formula & symmetry & measured & theory & mean atomic volume [Å^3/atom] \\
\hline
K3NaTe2O6 & P-3 & - & PBEsol & 18.0 \\
GeO₄Sn & Pmn2₁ & - & LDA & 10.4 \\
2H delafossite CuGaO₂ & - & CuGaO2 (R-3m): volume = 11.32 Å³/atom (diffraction) & r²SCAN+D3(BJ)-ATM & 10.8 \\
N₅Ti₄Zr & Immm & - & PBE & 10.2 \\
Mg4AgAu3 & Im-3m & - & PBEsol & 17.3 \\
GeLuO₇ScSi & P1 & - & MACE-MPA-0 (machine-learned potential) & 12.7 \\
AsCu₃Se₄ & Fmm2 & - & PBEsol & 21.1 \\
CoCu2 & I4/mmm & - & PBE & 11.6 \\
Ga₃P₂Sb & Imm2 & - & PBE & 23.5 \\
Br₃ClLi₄ & Pm3̄m & - & PET-OMat-S+D3(BJ) (machine-learned potential) & 18.6 \\
Bi₄GeO₁₄Sn₃ & R3̄m & - & SevenNet-l3i5+D3(BJ) (machine-learned potential) & 13.4 \\
Nb₂O₅ & Pmmn & Nb2O5 (C2/c): volume = 11.91 Å³/atom (diffraction) & PBEsol & 13.9 \\
Cs5Rb6NaO12 & Pmm2 & - & PBE+D3 & 23.7 \\
Ga5Al3N3As5 & P3m1 & - & LDA & 17.6 \\
alpha-quartz SiO2 & P3121 & volume = 12.55 Å³/atom (diffraction) & PBE & 13.4 \\
cotunnite-type CaH₂ & - & volume = 12.25 Å³/atom (150 K, diffraction) & PET-OMAD-S (machine-learned potential) & 11.4 \\
Al₄CoCuMn₂ & Pmmm & - & PBEsol & 12.3 \\
Nb₃S₄ & P6₃/m & - & r²SCAN & 19.5 \\
SnO2 & I4/m & SnO2 (P42/mnm): volume = 11.91 Å³/atom (diffraction) & PBE & 15.8 \\
Ti2TaHfSi4 & Pmmm & - & AM05 & 15.1 \\
GeNiPdSi & Pmn2₁ & - & PET-OMat-S (machine-learned potential) & 14.4 \\
PbSSnTe & Pmmn & - & PBEsol & 29.4 \\
AlNbO4 & I-4m2 & - & r²SCAN & 11.4 \\
Cu₅Ni₂ & C2/m & - & PBE & 11.7 \\
Bi₂S₃ & R3̄m & Bi2S3 (Pnma): volume = 25.35 Å³/atom (diffraction) & r²SCAN+rVV10 & 26.1 \\
fcc Ac & - & - & r²SCAN+D3(BJ)-ATM & 43.1 \\
AlC₃N₃Ti₈V & P3m1 & - & GFN1-xTB (tight binding) & 10.7 \\
hexagonal WO3 & P6/mmm & volume = 14.99 Å³/atom (diffraction) & MACE-MPA-0 (machine-learned potential) & 15.7 \\
FeSb₂Sc₃Y₃ & Amm2 & - & PBEsol & 23.5 \\
orthorhombic CW₂ & - & - & PET-OMAD-S (machine-learned potential) & 12.3 \\
chalcopyrite CuGaSe₂ & - & volume = 21.76 Å³/atom (293 K, diffraction) & PET-OMat-S (machine-learned potential) & 22.6 \\
S₃Sb₂ & C2/m & S3Sb2 (Pnma): volume = 24.25 Å³/atom (173 K, diffraction) & PET-OMat-S+D3(BJ) (machine-learned potential) & 23.9 \\